DFT results

Within DFT-HSE06, MgVF6 (space group Cm, monoclinic) is found to have a largest spin moment on one atom of 0.825 μB and an energy relative to the C2/m order with 100% unlike pairs of 81.29 meV/atom.
Sr3SnTe4 (space group Pmm2) was studied in DFT-r2SCAN, where its hole mass (harmonic mean over directions) equals 0.441 m_e.
Within PET-OMAD-S (machine-learned potential), K4Au2PBi (space group Amm2, orthorhombic) is found to have a shear modulus (Hill average) of 7.94 GPa, a Young's modulus (Hill average) of 20.97 GPa, a Poisson's ratio (Hill average) of 0.320, a longitudinal speed of sound in a polycrystal of 2.391 km/s, a transverse speed of sound in a polycrystal of 1.231 km/s and an elastic Debye temperature of 130.2 K.
Within optB88-vdW, wurtzite indium arsenide (space group P63mc, hexagonal) (+2% uniaxial strain along [0001]) is found to have an energy relative to the unstrained cell of 3.063 meV/atom and a uniaxial stress, positive in tension of 1.691 GPa.
Within vdW-DF, HfZrVS6 (space group R3, rhombohedral) (on the lattice of HfZrVSe6) is found to have a calculated band gap of 0.00 eV.
La4Zn2Mg (space group R-3m, rhombohedral) was studied in DFT-r2SCAN, where its energy of formation equals -0.16 eV per atom.
Within r2SCAN+D3(BJ), In4AlN3As2 (space group Cm, monoclinic) (+1% uniaxial strain along [010]) is found to have a density of states within about 0.2 eV of the Fermi level of 0.057 states/eV per atom.
Ag6ZnGa (space group P4/mmm, tetragonal) was studied in DFT-PBEsol (remark: without LO-TO splitting), where its top optical phonon equals 178 cm⁻¹.
tetragonal lanthanum vanadate (+2.25% biaxial strain in the (001) plane) was studied in DFT-HSE06, where its lattice constant a equals 7.628 Å, its lattice constant c equals 6.450 Å, its density equals 4.492 g/cm³, its mean distance to the nearest neighbour equals 1.842 Å, its shortest distance from La to its first shell of neighbours equals 2.518 Å and its longest distance from La to its first shell of neighbours equals 2.549 Å. When unstrained LaVO4 (I41/amd) is measured, a = 7.458, c = 6.542 Å (X-ray diffraction).
Within WC, CoAg2 (space group I4/mmm, tetragonal) is found to have a net moment of 0.58 μB per atom.
Within HSE12, C5N4 (space group R3c, rhombohedral) (+3% biaxial strain in the (11-20) plane, other dimensions held) is found to have a calculated smallest direct gap of 8.223 eV and a median energy of the optical transitions of 10.81 eV.
Y2SiCrO8 (space group I-4, tetragonal) (at 2 GPa) was studied in DFT-r2SCAN, where its lattice constant a equals 4.936 Å, its lattice constant c equals 11.06 Å, its density equals 4.755 g/cm³, its mean distance to the nearest neighbour equals 1.772 Å, its shortest distance from Si to its first shell of neighbours equals 1.653 Å and its longest distance from Si to its first shell of neighbours equals 1.653 Å.